Task: estimate the DFT-LDA result for Ni2CoAl3 [P4/mmm, no. 123] (remark: doubtful: it includes the strain energy of another functional's geometry).
Answer: E_f -0.7 eV/atom

Task: estimate the HSE result for V2OH2F2 [C2/c].
Answer: net spin moment 0.6 μ_B/atom

Task: estimate the vdW-DF2 result for rhombohedral graphite (C) (uniaxially strained by +1.5% along [11-20], zero transverse strain).
Answer: E(ε) − E(0) 6.137 meV per atom and uniaxial stress σ (positive in tension) 14.02 GPa

Task: estimate the GFN1-xTB (tight binding) result for Si3Ge4 [C2/m, no. 12] (at p = 2 GPa) (remark: doubtful).
Answer: electron effective mass 0.32 m_0

Q: What does DFT-LDA give for FeB [Pnma, no. 62] (90° magnetic spiral) (remark: doubtful)?
A: The energy relative to the FM-initialized state is 77.28 meV per Fe atom.

Task: estimate the PET-OMat-S (machine-learned potential) result for Ag2Li2TiS4 [I-42m, no. 121] (uniaxial strain ∥ [001]: +2%).
Answer: E(ε) − E(0) 0.832 meV per atom and uniaxial stress σ (positive in tension) 0.659 GPa

Q: What does TPSS give for Sr4PbS5 [I4/m, no. 87] (remark: doubtful: it includes the strain energy of another functional's geometry)?
A: The E_f is -1.9 eV/atom.

Q: What does r²SCAN give for MgCu2O3 [Pmmn] (+6.75% shear strain between [001] and [010])?
A: The mean nearest-neighbour distance is 1.934 angstrom, the shortest bond length from Cu to its first coordination sphere is 1.894 angstrom and the longest Cu bond length in the first coordination shell is 2.023 angstrom.

Q: What does rev-vdW-DF2 give for C2Cl4 [P2_1/c, no. 14] (at p = 2 GPa)?
A: The calculated energy gap is 3.3 eV.

Task: estimate the r²SCAN result for vacancy-ordered double perovskite Cs2TeBr6 (uniaxial strain ∥ [001]: +1.5%).
Answer: E(ε) − E(0) 0.299 meV per atom and uniaxial stress σ (positive in tension) 0.189 GPa

Task: estimate the GGA-PBEsol result for Pb3ZrTiSnO9 [Cm, no. 8].
Answer: V/N 14 Å³/atom

Task: estimate the GGA-PBEsol result for Ni2CoAl4 [R-3m].
Answer: elastic tensor component C33 156.7 GPa, elastic tensor component C44 42.67 GPa, Poisson's ratio from the Hill-averaged bulk and shear moduli 0.397, longitudinal sound velocity v_l (polycrystalline) 5.924 km s⁻¹, polycrystalline transverse sound velocity 2.445 km s⁻¹ and Debye temperature from elastic constants 339.2 K

Q: What does r²SCAN give for Zr6NiBi2 [P-62m, no. 189]?
A: The crystal density is 8.522 g/cm3, the mean nearest-neighbour distance is 2.860 angstrom, the lattice constant a is 7.874 angstrom, the unit cell dimension c is 3.716 angstrom and the average first-shell bond length around the Zr site is 2.766 angstrom.
When it is measured, a = 7.827, c = 3.721 Å (polycrystal, powder XRD).

Task: estimate the MACE-MPA-0 (machine-learned potential) result for Cs2CdPbO4 [P1, no. 1].
Answer: V/N 19 Å³/atom

Task: estimate the GGA-PBEsol result for Mn2PtAl3 [Pmmm, no. 47] (up-up-down-down antiferromagnetic order).
Answer: net spin moment 0.0 μ_B/atom

Q: What does GGA-PBEsol give for MnFePt2Ni4 [Pmm2] (+1.6% biaxial strain in the (001) plane)?
A: The V/N is 12 Å³/atom.

Task: estimate the r²SCAN result for LaPdSb2 [P4/nmm, no. 129].
Answer: V/N 26 Å³/atom

Q: What does GGA-PBEsol give for LaMn2SiN [Cmcm, no. 63] (uniaxial strain ∥ [100]: -1.5%)?
A: The net spin moment is 0.0 μ_B/atom.

Q: What does HSE give for CaSbO3 [R-3] (+1.5% shear strain between [11-20] and [0001]) (remark: doubtful: the result may have an error that comes from the set-up or the analysis)?
A: The strong-absorption edge at α = 10 × 10⁴ cm⁻¹ is 3.191 eV.

Task: estimate the r²SCAN result for hexagonal La2O2S [P-3m1, no. 164] (biaxially strained by +3% in the (0001) plane) (remark: without LO-TO splitting).
Answer: highest Γ-point phonon frequency 427 cm⁻¹

Q: What does GFN1-xTB (tight binding) give for SnGe8Si3 [P3m1, no. 156] (remark: without LO-TO splitting)?
A: The highest Γ-point phonon frequency is 365 cm⁻¹.

Q: What does MACE-MPA-0 (machine-learned potential) give for W2Ru2Cu3Ni [Cm, no. 8]?
A: The E_f is 0.2 eV/atom.

Q: What does r2SCAN+D3(BJ)-ATM give for SrCd6ZnAg3 [Amm2] (at 2 GPa)?
A: The DOS within ~0.4 eV of E_F is 0.374 states/eV per atom.

Task: estimate the r²SCAN result for Ba2SH2 [I4/mmm, no. 139].
Answer: E_f -1.3 eV/atom